Zr4Fe4Si7 (I4/mmm): theory against experiment

Volume
- calculated, r2SCAN meta-GGA: 14.34 Å³/atom
- measured: 14.46 Å³/atom (diffraction)